Computed values

DFT-PBE run on cubic CdF2, (1 1 0) surface, slab thickness = 9.7 Å finished: calculated band gap E_g = 2.68 eV; vs lab value: bulk CdF2 (Fm-3m): optical gap 8.0 eV (reflection spectroscopy)